DFT results

In experiments on NbB2 (P6/mmm) at ambient pressure, the band gap is 0 eV (a metal, no gap). According to LAK, hexagonal NbB2 (at 8 GPa) has a calculated VBM–CBM gap of 0.00 eV.